Computed values

ordered Sr₀.₅Ca₀.₅Sc₂O₄ (F-43m, cubic) | PBEsol | lowest zone-center optical phonon frequency (negative if imaginary) 154.9 cm^-1 | ⟨ε_∞⟩ 4.144 | n_∞ (orientational average) 2.036 | signed birefringence (n_ε − n_ω) 0.000
Hf₂W₂CN₂ (Imm2, orthorhombic) | PBEsol (remark: without LO-TO splitting) | ω_max(Γ) 663 cm^-1
ZrGe₅N₈ (R-3m, rhombohedral) | PBEsol (remark: doubtful) | ⟨ε_∞⟩ 8.248 | lattice thermal conductivity at 300 K, averaged over x, y and z 7.442 W/mK | lattice thermal conductivity κ_⊥ (normal to c) at 300 K 6.893 W/mK | c-axis lattice thermal conductivity at 300 K 8.541 W/mK | isotopically pure lattice thermal conductivity κ_pure at 300 K, averaged over x, y and z 7.591 W/mK | n_∞ (orientational average) 2.872
Ag2CaPbCl6 (R3) | PBEsol | elastic stiffness coefficient c44 8.10 GPa | maximum zone-centre vibrational frequency of the computational cell 228.7 cm^-1 | ν (Hill average) 0.420 | polycrystalline longitudinal sound velocity 3.292 km/s | polycrystalline shear wave velocity 1.222 km/s | Debye characteristic temperature from elastic data 139.7 K
Cd5Se3Te2 (R3m) | PBEsol (remark: without LO-TO splitting) | ω_max(Γ) 190 cm^-1
MgZnSe2 (P-4m2) | PET-MAD-S 1.6 (machine-learned potential) | lattice thermal conductivity at 300 K, averaged over x, y and z 17.31 W/mK | lattice thermal conductivity κ_⊥ (normal to c) at 300 K 18.32 W/mK | c-axis lattice thermal conductivity at 300 K 15.30 W/mK | isotopically pure lattice thermal conductivity κ_pure at 300 K, averaged over x, y and z 18.62 W/mK
Sr2ZnIn3 (Cm) | r²SCAN | ρ(300 K) 34 μΩ·cm
ordered Ta₁.₅Nb₂.₅Pt (Amm2, orthorhombic) | PET-MAD-S 1.6 (machine-learned potential) | lowest zone-center optical phonon frequency (negative if imaginary) 28.18 cm^-1
GaN (R3m) | r²SCAN | static dielectric constant κ 10 [experiment: GaN (2H, P63mc): static permittivity = 8.9]
TiCoSi (P4/nmm, tetragonal), under 5 GPa | SevenNet-l3i5 (machine-learned potential) | lowest zone-center optical phonon frequency (negative if imaginary) 138.9 cm^-1
Al3P2As (P3m1), +1.5% uniaxial strain along [1-100], other dimensions held | r²SCANh | computed energy band gap 2.2 eV
TiZr2S3Se3 (P3m1) | rVV10 | formation energy -1.4 eV/atom
Rb2Na2Mg3ZnAs4 (Fmm2) | HSE06 | average distance from Zn to its 4 nearest neighbors 2.655 Å
ordered Ba₀.₅Sr₀.₅ScSe₃ (Cm, monoclinic) | MACE-MPA-0+D3(BJ) (machine-learned potential) | VRH shear modulus G 17.34 GPa | Young's modulus E in the Hill approximation 45.04 GPa | ν (Hill average) 0.298 | polycrystalline longitudinal sound velocity 3.598 km/s | polycrystalline shear wave velocity 1.929 km/s | Debye characteristic temperature from elastic data 210.9 K
CaNa₂S₂ (P-3m1, trigonal) | r²SCAN+D3(BJ) | average electron effective mass 0.31 mₑ
ZnSi (Pnma) | r²SCAN | volumetric mass density 4.648 g/cc | mean NN distance 2.417 Å | unit-cell edge length a 7.553 Å | b lattice parameter 3.586 Å | c lattice constant 4.932 Å | average nearest-neighbor distance at the 6-coordinate Zn site 2.728 Å
lithium tetrathiophosphate (Li₃PS₄) (P-43m, cubic) | PBEsol (remark: without LO-TO splitting) | ω_max(Γ) 528 cm^-1
Sc₂ZnAl₃ (R-3m, rhombohedral), biaxially strained by +1.5% in the (0001) plane, cell otherwise fixed | r²SCAN | computed energy band gap 0.0 eV
MgCdS2 (P3m1), -3% uniaxial strain along [1-100] | BEEF-vdW | atomic volume 25 Å³/atom
NbCuAg (P63/mmc) | HSE06 | formation energy 0.2 eV/atom
ZnCo3N (Pm-3m) | PBEsol | atomic volume 10 Å³/atom
stannite Cu₂ZnGeTe₄ | PET-MAD-S 1.6 (machine-learned potential) | formation energy -0.2 eV/atom
dilithium peroxide (LiO) (C2/m, monoclinic), under 3 GPa | DD-r²SCANH | computed energy band gap 7.2 eV [experiment: LiO (P63/mmc) at ambient pressure: optical gap = 3.0 eV (powder, 295 K, UV/Vis diffuse reflectance)]
Cu₂HgGeS₂Te₂ (Fmm2, orthorhombic) | r²SCAN | unit-cell edge length a 8.285 Å | b lattice parameter 8.332 Å | c lattice constant 11.20 Å | volumetric mass density 6.181 g/cc | mean NN distance 2.423 Å | shortest center-to-vertex distance in the Cu coordination polyhedron 2.325 Å
chalcopyrite zinc tin diphosphide | PET-OMAD-S (machine-learned potential) | atomic volume 22 Å³/atom
InSb₃STe₃Se₂ (Cm, monoclinic) | GW (G0W0 from HSE06) | computed energy band gap 0.9 eV
Rb2MoH4Br2 (I4/mmm) | r²SCAN | lowest zone-center optical phonon frequency (negative if imaginary) -1091 cm^-1
Sc₆Bi₂PS₃ (C2/m, monoclinic) | rev-vdW-DF2 | electronic DOS in a window of about ±0.4 eV centered on the Fermi energy 0.458 states/eV per atom
MoWGe4 (Cmmm), at 9 GPa | HSE06 | electronic DOS in a window of about ±0.2 eV centered on the Fermi energy 0.073 states/eV per atom
ZrNbSi₂As₂ (P4mm, tetragonal) | PET-OMat-S (machine-learned potential) | formation energy -0.7 eV/atom
Rh₂Ru (Immm, orthorhombic) | LDA | electronic DOS in a window of about ±0.2 eV centered on the Fermi energy 0.971 states/eV per atom | mean carrier speed at the Fermi energy 4.766 10⁵ m/s
WNi₂ (Immm, orthorhombic) | SevenNet-l3i5 (machine-learned potential) (remark: without LO-TO splitting) | ω_max(Γ) 227 cm^-1